WMoO6 (Imma) by r²SCAN => lattice constant a 7.487 Å, lattice constant b 7.487 Å, lattice constant c 8.039 Å, density 5.539 g/cm³, mean distance to the nearest neighbour 1.812 Å, longest distance from Mo to its first shell of neighbours 1.897 Å
ordered Sn<sub>0.5</sub>Ge<sub>0.5</sub>Sb<sub>2</sub>Te<sub>4</sub>, 2D sheet, -0.8% uniaxial strain in its plane, at right angles to a shortest lattice vector by HSE => calculated band gap 0.36 eV
cadmium pyrovanadate (Cd<sub>2</sub>V<sub>2</sub>O<sub>7</sub>) (C2/m, #12) by PBE+U => formation energy -2.08 eV/atom
scandium orthotantalate (ScTaO<sub>4</sub>) (P-4m2, #115) by AM05 => calculated smallest direct gap 2.853 eV
EuAg2Te2 (Pnma) by PBE+U => volume 29.0 Å³/atom
cubic CaTiO3 (Pm-3m) by r²SCAN => density 3.949 g/cm³, mean distance to the nearest neighbour 2.086 Å, lattice constant a 3.852 Å, mean distance from the Ti site to its 6 nearest neighbours 1.926 Å [lab value: a = 3.897 Å (cubic perovskite, high-temperature phase, above 1634 K); CaTiO3 (orthorhombic, Pnma): density = 4.1 g/cm³]
Bi6Te5Se (P3m1), -3% biaxial strain in the (0001) plane by PET-OMAD-S+D3(BJ) (machine-learned potential) => energy relative to the unstrained cell 7.659 meV/atom, mean in-plane stress, positive in tension -1.339 GPa
SnInLi<sub>2</sub> (Fm-3m, #225), at 2 GPa by DFT-LDA (remark: doubtful) => density of states within about 0.2 eV of the Fermi level 0.275 states/eV per atom, mean Fermi velocity 11.47 10⁵ m/s
PdCdInZn (P4mm) by GGA-PBEsol => density of states within about 0.2 eV of the Fermi level 0.269 states/eV per atom, mean Fermi velocity 9.867 10⁵ m/s
ordered Sn<sub>0.5</sub>Ge<sub>0.5</sub>Sb<sub>2</sub>Se<sub>4</sub>, 2D sheet by PBEsol+D3(BJ) (remark: doubtful: the gap is so narrow that the bands may be crossed or inverted) => calculated band gap 0.07 eV
Ag<sub>2</sub>SrGe<sub>2</sub> (I4/mmm, #139) by GGA-PBEsol => calculated band gap 0.00 eV
TiInCs<sub>2</sub>H<sub>6</sub> (Fm-3m, #225) by MACE-MPA-0 (machine-learned potential) => formation energy -0.07 eV/atom
HfNa<sub>3</sub>F<sub>8</sub> (Cmcm, #63), -3% biaxial strain in the (010) plane by GGA-PBE => energy relative to the unstrained cell 7.699 meV/atom, mean in-plane stress, positive in tension -2.295 GPa
NiNa<sub>2</sub>As<sub>2</sub> (Cmcm, #63) by GGA-PBE => volume 21.4 Å³/atom
germanium disulphide (GeS<sub>2</sub>) (I-42d, #122), +1% uniaxial strain along [110] by PET-OMat-S (machine-learned potential) => volume 25.7 Å³/atom [lab value: unstrained GeS2 (I-42d): volume = 22.88 Å³/atom (diffraction)]
orthorhombic CuSrO<sub>2</sub> by PET-OMAD-S (machine-learned potential) => volume 14.0 Å³/atom